- hexagonal W<sub>2</sub>Fe<sub>3</sub>Si (space group P6<sub>3</sub>/mmc), UUD spin structure: DFT (LDA) net magnetization 0.08 μB/atom
- Fe10CoPd (space group P-1): HISS net magnetization 2.62 μB/atom
- monoclinic FeTa<sub>2</sub>TeS<sub>5</sub> (space group Cm): r2SCAN+rVV10 net magnetization 0.26 μB/atom
- TiFeCoSi (space group P4222): DFT (r2SCAN) net magnetization 0.25 μB/atom; vs experiment: TiFeCoSi (F-43m): saturation moment per atom = 0.3108 μB (magnetometry)
- orthorhombic CoPt<sub>2</sub>Cu<sub>3</sub> (space group Pmmm), (001) plane strained biaxially by +1.5%, remaining dimensions unchanged: DFT (PBEsol) net magnetization 0.40 μB/atom
- tetragonal Sc<sub>4</sub>NiIn<sub>3</sub> (space group P4/mmm), antiferromagnetic order between adjacent (100) planes: SOGGA11 net magnetization 0.00 μB/atom
- hexagonal Co<sub>4</sub>RhNi (space group P-6m2): HSEsol net magnetization 1.56 μB/atom
- monoclinic WTiV<sub>2</sub>O<sub>8</sub> (space group Cm): TM net magnetization 0.31 μB/atom